First-principles data

CsCl-type LaAg; r²SCAN; mean atomic volume 27.8 Å³/atom; vs observed: volume 26.58 Å³/atom (diffraction)
B2NP [I-42d], +1.5% biaxial strain in the (110) plane; PBEsol on HSE06 bands+SOC; spherically averaged electron mobility μn (300 K) 565.9 cm²/(V s); directionally averaged electron mobility in the plane of the applied strain at T = 300 K 562.3 cm²/(V s); μe,⊥(300 K) along the strain-plane normal 573.1 cm²/(V s); μp at 300 K (isotropic average) 168.0 cm²/(V s); in-plane averaged hole mobility μh (strained plane, T = 300 K) 119.1 cm²/(V s); 300 K hole mobility in the direction normal to the strained plane 265.9 cm²/(V s)